First-principles data

compound, symmetry, system, observed, functional, remark, result
Ga3SbAs2, P3m1, "Pb-on-Ga substitution (next to 3 As and 1 Sb), 8.33% Pb doping", -, DFT (PBE), doubtful, total spin magnetic moment of the cell 0.193 Bohr magnetons; largest atomic spin magnetic moment 0.016 Bohr magnetons
TiAl2, I41/amd, "(001) surface, 6.1 Å film", -, vdW-DF-cx, doubtful, DOS within ~0.2 eV of EF 0.425 states/eV per atom
In2Sc3N5 (110), I4/mmm, film thickness 9.1 Å, -, DFT (PBEsol), -, γ_surf 1.09 J/m²
TiSTe, -, sheet, -, DFT (LDA), doubtful, E_vac − EF 5.26 eV
Sn2GeSi3N8, Pm, -, -, DFT (PBE), -, lattice constant a 8.072 Å; lattice constant b 3.116 Å; c lattice constant 8.087 Å; calculated density 4.685 g/cm³; average distance from each atom to its closest neighbor 1.800 Å; angle between the a and c axes of the conventional cell 118.1 deg
TaNbW2, C2/c, "(001) surface, 4.6 Å film", -, DFT (LDA), doubtful: it includes the strain energy of another functional's geometry, γ_surf 3.29 J/m²
GaAl3In2N6, Cm, -, -, SCAN, -, volume per atom 12.1 Å^3/atom
TiSi (010), Cmmm, film thickness 10.3 Å, -, DFT (PBE), doubtful: it includes the strain energy of another functional's geometry, γ_surf 1.11 J/m²
willemite-II Si3N4, I-43d, "neutral N interstitial, supercell size: 28 atoms", -, DFT (PBE), -, total spin magnetic moment of the cell 1 Bohr magnetons; largest atomic spin magnetic moment 0.171 Bohr magnetons
PbS, -, "(001) film, about 12 Å thick, with Cd for the outermost Pb", -, rVV10, -, average distance from each atom to its closest neighbor 2.728 Å; z_max − z_min of the atomic positions 8.960 Å; nearest-neighbor distance between a substituted site and the rest of the film 2.609 Å
ZnMgO2, Pmc21, -, "ZnMgO2 (alloy, P63mc): band gap 4.5 eV (film)", DFT (LDA), -, calculated lowest direct bandgap 2.133 eV
L12 Al3Hf (111), -, film thickness 16.4 Å, -, DFT (PBEsol), -, average distance from each atom to its closest neighbor 2.825 Å; film thickness measured between the outermost atomic centers 14.41 Å; closest atom–atom distance 2.757 Å